Relaxed structures from a DFT study of vanadium (V, which isn't a vacancy) on Mg's site in MgAl2O4 (Fd-3m)

They can include metastable forms and reference structures, such as a clean host or a free molecule. Learned potentials proposed many of the starting structures, and made any amorphous part.

A periodic cell (Al24Mg11O48V, charge +1, net moment 2 μB), relaxed in HSE06:
84
Lattice="-8.0847 -4.0424 4.0424 -4.0424 4.0424 8.0847 -4.0424 8.0847 -4.0424" pbc="T T T"
Al -4.036 6.029 -2.027
O -5.934 6.184 -1.922
O -10.021 3.954 -0.084
O -4.141 6.187 -0.13
O -5.935 7.98 -0.128
Al -2.047 2.014 0
Al -8.054 4.046 0
Al -6.054 6.067 -0.008
O -3.933 1.906 0.11
O -6.164 4.158 0.104
O -7.973 5.956 0.103
Mg -7.078 1.009 1.011
V -11.116 5.052 1.007
Mg -7.071 9.092 1.007
O -3.932 0.112 1.905
O -10.214 1.905 1.909
O -2.123 1.906 1.905
O -7.976 4.157 1.903
O -6.163 5.956 1.9
Al -2.046 0.002 2.013
Al -4.045 2.023 2.02
Al -6.054 4.041 2.018
Al -8.053 6.06 2.012
O -8.188 -0.128 2.142
O -5.954 2.133 2.127
O -4.148 3.931 2.124
O -12.206 3.955 2.102
O -10.021 6.147 2.101
O -8.206 7.959 2.122
Mg -5.048 -1.002 3.019
Mg -9.087 3.029 3.036
Mg -5.045 7.066 3.029
O -9.98 -0.128 3.934
O -4.15 2.13 3.929
O -5.951 3.936 3.927
O -8.21 6.164 3.913
O -10.001 7.959 3.917
O -8.167 -1.939 3.956
Al -8.08 0.027 4.042
Al -6.059 2.027 4.035
Al -4.043 4.039 4.033
Al -8.086 8.073 4.036
Al -12.123 4.047 4.069
O -10.219 4.157 4.147
O -12.019 5.956 4.15
Al -10.11 6.061 4.07
O -6.175 0.105 4.151
O -7.97 1.914 4.152
O -6.174 8.178 4.152
O -7.972 9.99 4.15
Mg -11.111 1.009 5.044
Mg -7.073 5.054 5.049
Mg -11.115 9.092 5.052
O -7.971 0.105 5.947
O -6.176 1.913 5.946
O -7.971 8.178 5.949
O -12.019 4.158 5.959
O -3.928 4.152 5.956
O -10.223 5.956 5.96
Al -6.067 0.027 6.056
Al -8.087 2.027 6.063
Al -10.104 4.041 6.069
Al -12.131 6.066 6.069
Al -6.058 8.071 6.065
O -9.995 2.133 6.168
O -8.196 3.936 6.172
O -14.045 6.184 6.188
O -5.937 6.162 6.185
O -12.251 7.98 6.187
Mg -9.103 -1.002 7.074
Mg -5.058 3.024 7.064
Mg -9.094 7.066 7.078
O -8.193 2.13 7.972
O -9.998 3.931 7.975
O -12.253 6.187 7.982
Al -10.102 2.023 8.077
Al -8.089 4.039 8.079
Al -14.15 6.029 8.086
O -10.218 0.112 8.19
O -12.012 1.906 8.189
O -6.166 4.152 8.194
O -10.217 1.906 9.999
Al -10.11 0.002 10.076
Al -12.122 2.015 10.075

A periodic cell (Al24Mg11O48V, net moment 3 μB), relaxed in HSE06:
84
Lattice="-8.0847 -4.0424 4.0424 -4.0424 4.0424 8.0847 -4.0424 8.0847 -4.0424" pbc="T T T"
Al -4.05 6.044 -2.022
O -5.971 6.155 -1.906
O -9.987 3.883 -0.154
O -4.16 6.163 -0.108
O -5.961 7.966 -0.112
Al -2.028 2.019 -0.004
Al -8.081 4.032 -0.01
Al -6.069 6.057 -0.005
O -3.938 1.911 0.107
O -6.18 4.146 0.111
O -7.984 5.947 0.113
Mg -7.072 1.007 1.005
V -11.09 5.056 1.035
Mg -7.074 9.098 0.996
O -3.942 0.109 1.907
O -10.214 1.912 1.909
O -2.133 1.905 1.907
O -7.988 4.156 1.907
O -6.173 5.948 1.907
Al -10.1 0.001 2.023
Al -2.039 -0.014 2.016
Al -4.044 2.02 2.016
Al -6.068 4.037 2.018
Al -8.064 6.079 2.029
O -8.191 -0.107 2.129
O -5.957 2.131 2.129
O -12.28 3.881 2.133
O -4.156 3.93 2.126
O -8.17 7.993 2.14
O -9.946 6.246 2.173
Mg -5.057 -1.013 3.03
Mg -9.087 3.02 3.035
Mg -5.051 7.075 3.024
O -8.217 -1.894 3.907
O -9.994 -0.108 3.931
O -4.154 2.133 3.923
O -5.955 3.932 3.925
O -8.179 6.18 3.944
Al -8.08 0.005 4.043
Al -6.059 2.023 4.042
Al -12.133 4.032 4.04
Al -4.044 4.043 4.033
O -9.982 7.992 3.951
Al -8.074 8.086 4.047
O -10.216 4.156 4.132
O -12.009 5.947 4.136
Al -10.092 6.078 4.057
O -6.166 0.114 4.158
O -7.966 1.911 4.156
O -6.163 8.19 4.155
O -7.968 9.982 4.154
Mg -11.127 9.097 5.048
Mg -11.118 1.007 5.051
Mg -7.067 5.049 5.055
O -12.012 4.147 5.942
O -3.931 4.15 5.936
O -10.215 5.948 5.948
O -7.964 0.113 5.957
O -6.164 1.927 5.959
O -7.967 8.19 5.959
Al -6.043 0.034 6.079
Al -8.081 2.023 6.063
Al -10.105 4.038 6.054
Al -12.127 6.058 6.053
O -9.994 2.131 6.166
O -8.199 3.932 6.167
O -14.028 6.157 6.152
O -5.954 6.176 6.169
O -12.235 7.966 6.162
Mg -9.094 -1.012 7.066
Mg -5.029 3.049 7.094
Mg -9.098 7.074 7.071
O -8.201 2.133 7.968
O -9.997 3.93 7.966
O -12.23 6.163 7.962
Al -10.107 2.02 8.078
Al -8.09 4.042 8.079
Al -14.145 6.045 8.074
O -10.215 0.109 8.182
O -12.015 1.911 8.185
O -6.188 4.15 8.192
O -10.215 1.906 9.99
Al -10.106 -0.012 10.086
Al -12.127 2.019 10.095

A periodic cell (Al24Mg11O48V, charge -1, net moment 4 μB), relaxed in HSE06:
84
Lattice="-8.0847 -4.0424 4.0424 -4.0424 4.0424 8.0847 -4.0424 8.0847 -4.0424" pbc="T T T"
Al -4.037 6.092 -2.035
Al -6.067 8.075 -2.015
O -5.958 6.161 -1.91
O -9.898 3.837 -0.138
O -4.152 6.169 -0.106
O -5.956 7.971 -0.098
Al -2.085 2.028 -0.01
Al -8.053 4.027 -0.003
Al -6.046 6.062 -0.001
O -3.967 1.897 0.119
O -6.147 4.139 0.117
O -7.914 5.94 0.119
V -11.021 5.237 0.817
Mg -7.051 0.998 1.017
Mg -7.07 9.095 1.003
O -3.97 0.078 1.938
O -10.21 1.901 1.901
O -2.171 1.903 1.915
O -7.941 4.145 1.917
O -6.149 5.945 1.923
Al -4.061 1.993 2.041
Al -6.051 4.039 2.024
Al -8.059 6.063 2.029
Al -10.091 8.084 2.023
O -8.205 -0.1 2.116
O -5.956 2.133 2.141
O -4.153 3.919 2.138
O -8.174 7.989 2.135
O -12.278 3.909 2.153
O -9.906 6.197 2.22
Mg -9.122 3.058 2.996
Mg -5.046 7.082 3.028
Mg -5.132 -1.096 3.115
O -8.353 -1.853 3.875
O -10.042 -0.082 3.918
O -4.159 2.132 3.944
O -5.949 3.928 3.941
O -9.981 7.992 3.942
Al -8.109 0.02 4.031
Al -12.119 4.048 4.013
Al -4.036 4.03 4.044
O -8.157 6.192 3.958
Al -8.077 8.094 4.042
Al -6.073 2.035 4.054
Al -10.082 6.064 4.052
O -6.164 8.199 4.145
O -7.962 9.994 4.141
O -6.185 0.171 4.156
O -7.998 1.932 4.152
O -10.204 4.149 4.164
O -12 5.954 4.154
Mg -11.113 9.102 5.048
Mg -11.135 1.014 5.061
Mg -7.082 5.035 5.054
O -7.975 0.108 5.947
O -12.006 4.143 5.942
O -10.198 5.947 5.95
O -7.979 8.21 5.946
O -6.179 1.927 5.969
O -3.925 4.151 5.957
Al -8.085 2.021 6.063
Al -10.105 4.034 6.058
Al -12.111 6.053 6.054
O -5.995 6.187 6.144
Al -14.125 8.075 6.062
Al -6.079 8.092 6.057
O -10 2.12 6.173
O -8.202 3.924 6.181
O -14.015 6.155 6.152
O -12.207 7.962 6.156
Mg -9.082 -1.046 7.051
Mg -5.044 3.05 7.102
Mg -9.088 7.079 7.06
O -8.201 2.116 7.965
O -10.003 3.917 7.965
O -12.187 6.136 7.954
Al -10.109 2.001 8.068
Al -8.105 4.019 8.106
Al -14.123 6.048 8.077
O -10.214 0.084 8.178
O -12.028 1.896 8.182
O -6.214 4.145 8.197
O -10.219 1.899 9.933
Al -12.145 2.026 10.092

A periodic cell (Al24Mg11O48V, charge -3, net moment 2 μB), relaxed in HSE06:
84
Lattice="-8.0847 -4.0424 4.0424 -4.0424 4.0424 8.0847 -4.0424 8.0847 -4.0424" pbc="T T T"
Al -4.023 6.109 -2.002
Al -6.147 8.038 -1.982
O -5.966 6.142 -1.852
O -9.96 3.924 -0.161
O -4.138 6.181 -0.078
O -5.97 7.976 -0.074
Al -2.052 1.913 0.004
Al -8.109 4.08 0
Al -6.062 6.076 0.022
O -3.995 1.874 0.116
O -6.181 4.166 0.115
O -7.959 5.978 0.135
V -11.243 5.449 0.865
Mg -7.088 0.999 1.041
Mg -7.101 9.158 0.987
O -2.256 1.822 1.926
O -7.967 4.183 1.926
O -6.164 5.974 1.924
O -4.116 0.063 1.999
O -10.178 1.914 1.951
Al -4.111 1.966 2.021
Al -6.065 4.057 2.011
Al -8.074 6.107 2.045
O -8.183 -0.167 2.11
Al -10.055 -0.014 2.061
O -5.994 2.17 2.13
O -4.166 3.935 2.06
Al -10.01 8.225 2.11
O -12.275 3.917 2.161
O -9.9 6.283 2.225
O -8.106 8.04 2.208
Mg -9.07 3.049 3.049
Mg -5.041 7.096 3.051
Mg -5.32 -1.103 3.181
O -8.598 -2.902 3.571
O -4.133 2.174 3.865
O -5.934 3.985 3.897
Al -3.957 4.024 3.941
O -9.954 -0.204 3.96
Al -12.122 4.074 4.012
Al -10.082 6.106 4.05
O -8.155 6.211 3.973
O -9.924 8.042 4.016
Al -6.024 2.128 4.108
Al -8.033 8.128 4.093
Al -7.87 -0.153 4.182
O -7.924 1.946 4.182
O -10.199 4.18 4.152
O -11.992 5.975 4.165
O -6.139 8.243 4.17
O -7.942 10.039 4.187
O -5.944 0.35 4.307
Mg -11.063 0.979 5.02
Mg -11.14 9.164 5.027
Mg -7.075 5.04 5.05
O -3.798 3.975 5.734
O -12.009 4.162 5.942
O -6.096 2.116 6.038
O -10.201 5.97 5.959
Al -14.102 8.04 5.975
O -7.949 8.243 5.995
O -7.825 0.316 6.118
Al -8.021 2.111 6.082
O -9.994 2.161 6.119
Al -10.112 4.05 6.051
Al -12.103 6.072 6.06
O -6.04 6.226 6.095
O -8.23 3.975 6.182
O -13.978 6.144 6.157
O -12.194 7.971 6.152
Mg -8.964 -1.095 6.831
Mg -9.085 7.098 7.076
Mg -4.949 3.286 7.183
O -10.064 3.928 7.95
O -10.128 0.061 8.012
Al -10.108 1.962 8.01
O -8.264 2.151 7.971
O -12.206 6.189 7.981
O -12.001 1.877 8.145
Al -14.131 6.109 8.101
Al -8.198 4.004 8.168
O -6.415 3.954 8.325
O -10.169 1.819 9.861
Al -12.08 1.935 10.139

A periodic cell (Al24Mg11O48V, charge -2, net moment 5 μB), relaxed in HSE06:
84
Lattice="-8.0847 -4.0424 4.0424 -4.0424 4.0424 8.0847 -4.0424 8.0847 -4.0424" pbc="T T T"
Al -4.039 6.088 -2.022
Al -6.074 8.071 -2.013
O -5.964 6.153 -1.901
O -9.947 3.883 -0.165
O -4.152 6.16 -0.087
O -5.958 7.969 -0.088
Al -2.076 2 -0.03
Al -8.093 4.052 0.002
Al -6.047 6.061 0.001
O -3.973 1.884 0.105
O -6.157 4.144 0.112
O -7.909 5.949 0.127
Mg -7.064 1.002 1.018
V -11.116 5.35 1.007
Mg -7.08 9.106 0.996
O -3.985 0.059 1.94
O -10.212 1.909 1.911
O -2.211 1.883 1.902
O -7.933 4.145 1.918
O -6.143 5.945 1.926
Al -4.07 1.979 2.028
Al -6.048 4.035 2.01
Al -8.035 6.067 2.049
Al -10.108 8.056 2.014
O -8.204 -0.112 2.103
O -5.955 2.137 2.121
O -4.151 3.916 2.111
O -8.165 7.997 2.144
O -12.287 3.883 2.175
O -9.826 6.174 2.296
Mg -9.125 3.072 2.998
Mg -5.055 7.087 3.039
Mg -5.171 -1.12 3.139
O -8.372 -1.948 3.751
O -10.019 -0.111 3.918
O -4.158 2.131 3.921
O -5.939 3.934 3.917
Al -4.009 4.013 4.008
Al -12.12 4.052 4.029
O -8.127 6.209 3.995
O -9.978 7.997 3.957
Al -8.074 8.103 4.048
Al -8.072 -0.055 4.05
O -6.163 0.212 4.143
O -7.99 1.946 4.133
Al -6.076 2.05 4.05
Al -10.073 6.067 4.088
O -6.162 8.223 4.147
O -10.204 4.145 4.189
O -11.995 5.949 4.213
O -7.969 10 4.154
Mg -7.077 5.014 5.045
Mg -11.127 9.106 5.043
Mg -11.105 1.002 5.058
O -3.927 4.124 5.894
O -7.98 0.212 5.96
O -6.157 1.955 5.965
Al -8.072 2.05 6.047
O -12.01 4.144 5.965
O -10.197 5.945 5.98
Al -14.136 8.071 6.048
O -7.976 8.223 5.96
Al -10.113 4.035 6.075
Al -12.121 6.061 6.075
O -6.022 6.196 6.1
Al -6.068 8.091 6.055
O -10.002 2.137 6.167
O -8.206 3.934 6.183
O -14.024 6.153 6.159
O -12.211 7.969 6.164
Mg -8.983 -1.121 6.951
Mg -5.018 3.076 7.105
Mg -9.084 7.087 7.067
O -8.202 2.131 7.964
O -10.012 3.915 7.971
O -12.209 6.159 7.971
O -10.182 0.058 8.137
O -12.018 1.884 8.149
Al -10.095 1.979 8.053
Al -8.115 4.013 8.114
Al -14.144 6.088 8.084
O -6.228 4.125 8.196
O -10.22 1.883 9.912
Al -12.152 1.999 10.046

A periodic cell (Al24Mg11O48V, charge +3), relaxed in DD-RSH-CAM:
84
Lattice="-8.0847 -4.0424 4.0424 -4.0424 4.0424 8.0847 -4.0424 8.0847 -4.0424" pbc="T T T"
Al -4.021 5.932 -2.035
O -5.883 6.215 -1.946
O -4.107 6.229 -0.178
O -5.888 7.999 -0.17
Al -2.117 1.991 0.018
O -10.137 4.067 0.041
Al -7.978 4.066 0.007
Al -6.021 6.084 -0.03
O -3.95 1.892 0.124
O -6.136 4.183 0.092
O -7.943 5.963 0.096
Mg -7.085 1.008 1.03
V -11.113 5.05 1.009
Mg -7.075 9.098 0.997
O -3.956 0.109 1.908
O -10.215 1.859 1.908
O -2.136 1.888 1.898
O -7.956 4.184 1.882
O -6.131 5.968 1.87
Al -2.122 0.007 2.003
Al -4.064 2.024 2.026
Al -6.027 4.046 2.014
O -12.082 4.071 1.987
O -10.14 6.036 1.98
Al -7.974 6.059 1.99
O -5.958 2.151 2.127
O -4.143 3.927 2.111
O -8.245 7.919 2.1
O -8.17 -0.181 2.186
Mg -5.074 -1.004 3.025
Mg -9.098 3.061 3.025
Mg -5.025 7.047 3.028
O -4.157 2.138 3.921
O -5.938 3.955 3.908
O -8.254 6.139 3.869
O -10.022 7.919 3.878
O -9.936 -0.181 3.952
Al -6.058 2.063 4.027
Al -4.039 4.032 4.008
Al -8.1 8.03 4.022
O -8.048 -2.065 4.074
Al -8.071 0.114 4.051
O -7.974 1.952 4.149
Al -12.115 4.066 4.144
O -6.189 0.133 4.159
O -10.24 4.185 4.166
O -12.026 5.964 4.18
Al -10.132 6.059 4.151
O -6.177 8.123 4.163
O -7.964 9.942 4.159
Mg -11.092 1.008 5.037
Mg -11.125 9.098 5.048
Mg -7.072 5.046 5.05
O -7.963 0.133 5.933
O -6.181 1.95 5.942
O -3.911 4.152 5.942
O -7.96 8.122 5.945
Al -6.08 0.116 6.043
O -12.031 4.183 5.986
O -10.253 5.968 5.992
Al -8.096 2.063 6.064
Al -10.109 4.045 6.096
Al -12.153 6.084 6.102
Al -6.04 8.021 6.083
O -9.995 2.151 6.164
O -8.214 3.955 6.185
O -5.891 6.125 6.232
O -14.068 6.215 6.239
O -12.293 7.999 6.234
Mg -9.097 -1.005 7.048
Mg -5.047 3.037 7.075
Mg -9.095 7.046 7.098
O -8.202 2.138 7.965
O -10.011 3.926 7.98
O -12.3 6.229 8.016
Al -10.097 2.024 8.058
Al -8.115 4.032 8.084
Al -14.158 5.934 8.102
O -10.214 0.109 8.166
O -11.999 1.892 8.172
O -6.18 4.152 8.211
Al -10.12 0.006 9.999
O -10.225 1.887 9.987
Al -12.105 1.991 10.005

A periodic cell (Al24Mg11O48V, charge +2, net moment 1 μB), relaxed in DD-RSH-CAM with forces of up to 0.12 eV/Å left:
84
Lattice="-8.0847 -4.0424 4.0424 -4.0424 4.0424 8.0847 -4.0424 8.0847 -4.0424" pbc="T T T"
Al -4.028 5.975 -2.033
O -5.906 6.199 -1.933
O -4.124 6.207 -0.159
O -5.904 7.987 -0.159
Al -2.077 2.003 0.017
O -10.093 3.995 -0.009
Al -8.025 4.052 0.012
Al -6.038 6.071 -0.02
O -3.937 1.897 0.121
O -6.157 4.169 0.102
O -7.96 5.955 0.1
Mg -7.085 1.008 1.025
V -11.117 5.049 1.008
Mg -7.073 9.09 1.002
O -3.94 0.112 1.906
O -10.217 1.873 1.909
O -2.128 1.894 1.903
O -7.97 4.171 1.894
O -6.154 5.959 1.882
Al -2.079 0.002 2.002
Al -4.054 2.023 2.025
O -12.136 3.995 2.034
Al -6.042 4.043 2.017
O -10.094 6.102 2.031
Al -8.023 6.057 1.995
O -5.956 2.143 2.133
O -4.147 3.928 2.121
O -8.233 7.932 2.112
O -8.181 -0.159 2.172
Mg -5.06 -1 3.022
Mg -9.094 3.039 3.033
Mg -5.036 7.053 3.029
O -9.954 -0.159 3.946
O -4.156 2.135 3.926
O -5.944 3.944 3.918
O -8.245 6.149 3.882
O -10.015 7.932 3.893
O -8.098 -1.989 4.029
Al -6.061 2.043 4.034
Al -4.042 4.037 4.024
Al -8.097 8.048 4.03
Al -8.075 0.07 4.052
Al -12.114 4.052 4.102
Al -10.131 6.057 4.105
O -6.185 0.122 4.158
O -7.972 1.931 4.154
O -10.232 4.171 4.157
O -12.026 5.955 4.166
O -6.18 8.144 4.162
O -7.97 9.958 4.157
Mg -11.101 1.008 5.041
Mg -7.075 5.053 5.051
Mg -11.125 9.09 5.054
O -7.968 0.122 5.941
O -6.182 1.93 5.945
O -7.965 8.144 5.946
Al -6.078 0.071 6.048
O -12.024 4.169 5.97
O -3.922 4.155 5.953
O -10.244 5.958 5.973
Al -8.092 2.044 6.066
Al -10.109 4.042 6.085
Al -12.146 6.071 6.088
Al -6.05 8.043 6.077
O -9.994 2.143 6.17
O -8.208 3.944 6.182
O -5.906 6.142 6.22
O -14.06 6.199 6.22
O -12.285 7.986 6.223
Mg -9.104 -0.999 7.066
Mg -5.056 3.025 7.071
Mg -9.098 7.053 7.091
O -8.201 2.135 7.97
O -10.005 3.928 7.98
O -12.285 6.207 8.002
Al -10.102 2.023 8.072
Al -8.103 4.036 8.084
Al -14.159 5.975 8.098
O -10.22 0.112 8.187
O -12.006 1.898 8.19
O -6.172 4.155 8.204
Al -10.124 0.003 10.047
O -10.224 1.894 9.998
Al -12.109 2.003 10.05

A periodic cell (Al24Mg11O48V, charge +1, net moment 2 μB), relaxed in DD-RSH-CAM:
84
Lattice="-8.0847 -4.0424 4.0424 -4.0424 4.0424 8.0847 -4.0424 8.0847 -4.0424" pbc="T T T"
Al -4.036 6.029 -2.027
O -5.931 6.188 -1.918
O -10.019 3.953 -0.086
O -4.145 6.191 -0.134
O -5.932 7.976 -0.132
Al -2.047 2.015 0
Al -8.054 4.046 0
Al -6.055 6.066 -0.008
O -3.929 1.903 0.113
O -6.168 4.161 0.108
O -7.97 5.952 0.107
Mg -7.078 1.009 1.011
V -11.115 5.052 1.007
Mg -7.071 9.093 1.007
O -3.927 0.116 1.9
O -10.218 1.903 1.905
O -2.126 1.903 1.901
O -7.973 4.161 1.9
O -6.167 5.952 1.896
Al -2.046 0.002 2.013
Al -4.045 2.024 2.02
Al -6.054 4.04 2.019
Al -8.053 6.06 2.012
O -8.193 -0.131 2.146
O -5.95 2.136 2.131
O -4.151 3.928 2.128
O -12.209 3.953 2.104
O -10.018 6.149 2.103
O -8.21 7.955 2.126
Mg -5.046 -1.001 3.018
Mg -9.085 3.027 3.038
Mg -5.045 7.067 3.029
O -9.976 -0.131 3.93
O -4.154 2.133 3.925
O -5.947 3.932 3.923
O -8.213 6.169 3.91
O -9.997 7.955 3.913
O -8.169 -1.937 3.954
Al -8.08 0.026 4.042
Al -6.059 2.026 4.035
Al -4.044 4.039 4.033
Al -8.086 8.073 4.036
Al -12.123 4.046 4.068
O -10.223 4.161 4.15
Al -10.11 6.061 4.07
O -6.179 0.108 4.154
O -7.966 1.909 4.156
O -12.015 5.952 4.153
O -6.177 8.182 4.155
O -7.969 9.987 4.154
Mg -11.111 1.009 5.044
Mg -7.073 5.053 5.049
Mg -11.115 9.092 5.051
O -7.968 0.107 5.944
O -6.18 1.908 5.943
O -7.967 8.182 5.946
O -12.015 4.161 5.954
O -3.925 4.156 5.953
O -10.226 5.952 5.956
Al -6.066 0.027 6.056
Al -8.088 2.026 6.063
Al -10.104 4.04 6.069
Al -12.131 6.066 6.069
Al -6.058 8.072 6.064
O -9.991 2.136 6.172
O -8.199 3.931 6.175
O -14.041 6.188 6.191
O -5.934 6.167 6.189
O -12.254 7.976 6.191
Mg -9.105 -1.001 7.076
Mg -5.06 3.023 7.062
Mg -9.094 7.067 7.077
O -8.197 2.133 7.969
O -9.994 3.928 7.971
O -12.257 6.191 7.978
Al -10.102 2.024 8.077
Al -8.089 4.039 8.079
Al -14.15 6.03 8.086
O -10.222 0.116 8.195
O -12.009 1.903 8.193
O -6.169 4.156 8.197
O -10.221 1.903 9.996
Al -10.11 0.002 10.076
Al -12.123 2.015 10.075

A periodic cell (Al24Mg11O48V, net moment 3 μB), relaxed in DD-RSH-CAM:
84
Lattice="-8.0847 -4.0424 4.0424 -4.0424 4.0424 8.0847 -4.0424 8.0847 -4.0424" pbc="T T T"
Al -4.051 6.048 -2.02
O -5.97 6.159 -1.9
O -9.976 3.879 -0.164
O -4.165 6.165 -0.107
O -5.96 7.962 -0.112
Al -2.03 2.021 -0.008
Al -8.079 4.031 -0.011
Al -6.071 6.057 -0.003
O -3.934 1.907 0.11
O -6.183 4.15 0.115
O -7.982 5.944 0.118
Mg -7.071 1.007 1.003
V -11.095 5.056 1.03
Mg -7.073 9.098 0.999
O -3.935 0.113 1.902
O -10.218 1.913 1.905
O -2.135 1.903 1.902
O -7.984 4.158 1.904
O -6.177 5.944 1.906
Al -10.102 0.005 2.02
Al -2.037 -0.014 2.019
Al -4.043 2.02 2.016
Al -6.068 4.036 2.019
Al -8.063 6.08 2.033
Al -10.085 8.113 2.037
O -8.197 -0.108 2.129
O -5.952 2.133 2.131
O -12.288 3.877 2.145
O -4.159 3.926 2.131
O -8.172 7.992 2.146
O -9.934 6.25 2.186
Mg -5.053 -1.012 3.027
Mg -9.086 3.02 3.036
Mg -5.052 7.076 3.026
O -8.229 -1.889 3.894
O -9.994 -0.108 3.925
O -4.158 2.135 3.919
O -5.952 3.925 3.922
O -8.178 6.188 3.945
O -9.977 7.991 3.949
Al -8.083 0.004 4.039
Al -6.06 2.019 4.04
Al -12.134 4.03 4.043
Al -4.044 4.041 4.035
Al -8.074 8.092 4.048
O -10.219 4.158 4.137
O -12.004 5.944 4.138
Al -10.089 6.08 4.058
O -6.171 0.111 4.16
O -7.964 1.905 4.159
O -6.167 8.2 4.157
O -7.964 9.987 4.158
Mg -11.124 9.097 5.049
Mg -11.119 1.007 5.052
Mg -7.068 5.048 5.054
O -12.007 4.15 5.939
O -3.928 4.153 5.936
O -10.216 5.944 5.944
O -7.963 0.111 5.952
O -6.17 1.915 5.952
O -7.965 8.199 5.955
Al -8.082 2.018 6.062
Al -10.104 4.037 6.054
Al -12.126 6.058 6.052
O -9.991 2.133 6.17
O -8.201 3.925 6.17
O -14.022 6.16 6.153
O -5.955 6.182 6.168
O -12.234 7.962 6.163
Mg -9.097 -1.011 7.07
Mg -5.036 3.042 7.086
Mg -9.097 7.076 7.07
O -8.204 2.135 7.965
O -9.992 3.926 7.963
O -12.23 6.166 7.957
Al -10.107 2.02 8.079
Al -8.088 4.041 8.078
Al -14.142 6.049 8.072
O -10.22 0.113 8.188
O -12.013 1.907 8.189
O -6.187 4.152 8.194
O -10.22 1.904 9.988
Al -10.103 -0.013 10.087
Al -12.131 2.021 10.093

A periodic cell (Al24Mg11O48V, charge -1, net moment 4 μB), relaxed in DD-RSH-CAM:
84
Lattice="-8.0847 -4.0424 4.0424 -4.0424 4.0424 8.0847 -4.0424 8.0847 -4.0424" pbc="T T T"
Al -4.038 6.092 -2.034
Al -6.069 8.075 -2.014
O -5.954 6.166 -1.906
O -9.893 3.82 -0.15
O -4.157 6.173 -0.109
O -5.952 7.967 -0.102
Al -2.082 2.03 -0.011
Al -8.053 4.025 -0.005
Al -6.047 6.061 0.001
O -3.959 1.895 0.12
O -6.151 4.139 0.12
O -7.903 5.934 0.124
V -10.989 5.237 0.816
Mg -7.051 0.997 1.015
Mg -7.071 9.093 1.001
O -3.964 0.084 1.932
O -10.214 1.902 1.897
O -2.171 1.9 1.913
O -7.943 4.146 1.914
O -6.153 5.94 1.922
Al -4.059 1.994 2.041
Al -6.054 4.037 2.025
Al -8.059 6.064 2.031
Al -10.09 8.088 2.026
O -8.209 -0.103 2.12
O -5.952 2.136 2.143
O -4.159 3.918 2.141
O -8.177 7.988 2.141
O -12.282 3.906 2.156
O -9.902 6.209 2.236
Mg -9.117 3.051 3.003
Mg -5.048 7.082 3.028
Mg -5.143 -1.105 3.123
O -8.361 -1.85 3.873
O -10.04 -0.082 3.913
O -4.161 2.138 3.941
O -5.949 3.923 3.939
O -9.976 7.994 3.943
Al -8.109 0.018 4.031
Al -12.12 4.047 4.014
Al -4.04 4.031 4.044
O -8.159 6.198 3.957
Al -8.076 8.097 4.044
Al -6.074 2.034 4.054
Al -10.081 6.067 4.055
O -6.167 8.204 4.149
O -7.96 9.995 4.145
O -6.188 0.183 4.164
O -7.995 1.925 4.159
O -10.207 4.151 4.165
O -11.998 5.95 4.154
Mg -11.137 1.014 5.059
Mg -7.082 5.039 5.054
Mg -11.114 9.104 5.05
O -7.973 0.105 5.945
O -12.001 4.146 5.938
O -10.201 5.943 5.945
O -7.976 8.216 5.943
O -6.187 1.924 5.966
O -3.925 4.155 5.959
Al -8.087 2.019 6.063
Al -10.104 4.034 6.056
Al -12.11 6.051 6.052
O -14.01 6.154 6.15
O -5.994 6.194 6.145
Al -14.124 8.072 6.057
Al -6.08 8.095 6.058
O -9.998 2.123 6.176
O -8.205 3.92 6.182
O -12.21 7.956 6.156
Mg -9.089 -1.041 7.059
Mg -5.05 3.044 7.097
Mg -9.088 7.079 7.061
O -12.188 6.136 7.947
O -8.205 2.12 7.96
O -9.997 3.916 7.959
Al -10.111 2.003 8.068
Al -8.102 4.019 8.105
Al -14.122 6.045 8.074
O -10.224 0.089 8.18
O -12.028 1.893 8.186
O -6.213 4.147 8.2
O -10.224 1.893 9.919
Al -12.146 2.028 10.092
